First-principles data

## Pt (Fm-3m), +1.5% uniaxial strain along [110]
DFT-PBEsol results
electron-phonon coupling parameter: 0.560
electron MFP at 300 K: 5.813 nm
observed: unstrained Pt (Fm-3m): electron–phonon coupling constant 0.6 (empirical, from tunnelling, Tc and specific heat)

## ordered MoAs0.5P0.5 (P-6m2)
PET-MAD-S 1.6 (machine-learned potential) results
E_form: -0.48 eV atom⁻¹

## B2NP (Amm2)
PBEsol on HSE06 bands+SOC results
remark: doubtful
direction-averaged μe at 300 K: 327.8 cm²/(V s)
longitudinal electron mobility (parallel to stress, 300 K): 369.9 cm²/(V s)
electron mobility μe at 300 K averaged over directions normal to the stress axis: 306.7 cm²/(V s)
isotropically averaged hole mobility (T = 300 K): 937.0 cm²/(V s)
μp (∥ stress, 300 K): 115.9 cm²/(V s)
μp (⊥ stress, avg., 300 K): 1347 cm²/(V s)

## zinc-blende BeS
PBE+U results
calculated minimum direct band gap: 5.619 eV

## ZrSiC2 (R3m), using the TiSiC2 cell parameters
DFT-r2SCAN results
calculated Eg: 1.21 eV

## T2-Al2MgC2, under biaxial strain of -1.6% in the (11-20) plane
DFT-HSE06 results
calculated minimum direct band gap: 3.853 eV

## beta-HgS (F-43m)
DFT-PBE results
polycrystalline shear modulus in the Voigt-Reuss-Hill approximation: 15.74 GPa
isotropic Young's modulus in the Voigt–Reuss–Hill (VRH) scheme: 42.75 GPa
elastic stiffness c11: 61.31 GPa
elastic stiffness c12: 44.81 GPa
elastic stiffness c44: 24.21 GPa
polycrystalline Poisson's ratio ν (Hill average): 0.358
observed: C11 81.3 GPa (cubic), C12 62.2 GPa (cubic), C44 26.4 GPa (β, 300 K)

## SnO2 (P-3m1)
r2SCAN+D3(BJ) results
calculated Eg: 2.71 eV
observed: SnO2 (rutile, P42/mnm): band gap 3.5 eV

## clausthalite (PbSe), uniaxial strain ε = +3.6% along [001]
DFT-HSE06 results
calculated minimum direct band gap: 0.792 eV
observed: unstrained PbSe (rocksalt, Fm-3m): smallest direct gap 0.29 eV (300 K, direct)

## InAg2Ge (P4/mmm)
DFT-PBEsol results
calculated Eg: 0.00 eV

## TiSe2 (Pbcn)
GFN1-xTB (tight binding) results
remark: doubtful: it relaxed to a cell whose proportions differ from the given one's by over 8%
calculated Eg: 0.00 eV
observed: TiSe2 (1T, normal state (1x1x1), P-3m1): band gap 0.08 eV (300 K, ARPES)

## PtRhMo2 (P4mm), using the Ru2RhPt cell parameters
DFT-PBEsol results
resistivity ρ at 300 K: 9.5 micro-ohm cm